Simulation summary

Mn2AuGe (P4/mmm) / DFT (LDA) (remark: doubtful: it includes the strain energy of another functional's geometry) / ΔE$_{f}$ 0.27 eV atom⁻¹
Cd$_{4}$SeTe$_{3}$ (P3m1), (0001) biaxial strain, ε$_{∥}$ = +2%, ε$_{⊥}$ = 0 / DFT (PBE) (remark: without LO-TO splitting) / highest Γ-point phonon frequency 166 cm^-1
Sr$_{3}$O$_{2}$Se (P-3m1) / GW (G0W0@LDA) / calculated smallest direct gap 3.070 eV
CdI2-type HfSe$_{2}$ / PBE+D3(BJ) / average volume per atom 24.2 A^3/atom
gamma-TiCu (P4/nmm) / DFT (PBE) / average volume per atom 14.4 A^3/atom [measured: volume = 14.22 Å³/atom (diffraction)]
W$_{2}$SSe$_{3}$, ultrathin sheet / DFT (PBE) (remark: doubtful) / electron affinity (EA) 3.47 eV
TiHfCN (P4/mmm), (001) plane strained biaxially by +1% / DFT (PBE) / lattice constant a 3.169 angstrom / c-axis lattice parameter 4.484 angstrom / density 9.306 g cm⁻³ / mean nearest-neighbor separation 2.241 angstrom / shortest Ti nearest-neighbour distance 2.241 angstrom / first-shell Ti bond distance (max.) 2.242 angstrom
Si$_{5}$C$_{3}$Ge$_{2}$ (I-4m2), (001) biaxial strain, ε$_{∥}$ = +3%, ε$_{⊥}$ = 0 / SevenNet-0 (machine-learned potential) (remark: doubtful: it relaxed to a cell whose proportions differ from the given one's by over 8%) / strain energy 19.68 meV/atom / average of the two in-plane principal stresses (tension taken as positive) 7.092 GPa
TiSe$_{2}$ (P4$_{2}$/nmc) / GFN1-xTB (tight binding) (remark: doubtful: it relaxed to a cell whose proportions differ from the given one's by over 8%) / DOS within ~0.2 eV of E$_{F}$ 3.378 states/eV per atom
RuSe$_{2}$ (Pnnm) / DFT (PBEsol) / lowest optical-branch frequency at the BZ center (negative for an imaginary mode) 125.8 cm^-1
CoNi$_{2}$Cu$_{3}$Sn$_{2}$ (Pm), [100] axis strained uniaxially by -3% / DFT (r2SCAN) / DOS within ~0.2 eV of E$_{F}$ 0.584 states/eV per atom / strain energy 4.997 meV/atom / uniaxial stress (tension positive) -3.796 GPa
Rb$_{3}$TiF$_{7}$ (P4/mbm), [100] axis strained uniaxially by -1.5% / DFT (PBE) / strain energy 0.347 meV/atom / uniaxial stress (tension positive) -0.262 GPa
NaFeHf$_{2}$O$_{6}$ (Amm2) / CHGNet 0.3.0 (machine-learned potential) (remark: not the ground state) / lowest optical-branch frequency at the BZ center (negative for an imaginary mode) 81.00 cm^-1
CdCu$_{3}$S$_{4}$ (P3m1) / SevenNet-0 (machine-learned potential) / G$_{Hill}$ 13.22 GPa / E$_{Hill}$ 37.40 GPa / elastic constant C$_{11}$ 93.09 GPa / elastic constant C$_{12}$ 65.70 GPa / elastic constant C$_{13}$ 58.51 GPa / elastic constant C$_{33}$ 105.5 GPa
W$_{4}$MoN$_{5}$ (Cm), [100] axis strained uniaxially by -1% / DFT (PBE) / DOS within ~0.2 eV of E$_{F}$ 0.535 states/eV per atom / strain energy 1.338 meV/atom / uniaxial stress (tension positive) -4.111 GPa
GeCSi10 (Cm), +2.25% shear strain between [010] and [001] / r²SCANh / calculated smallest direct gap 0.565 eV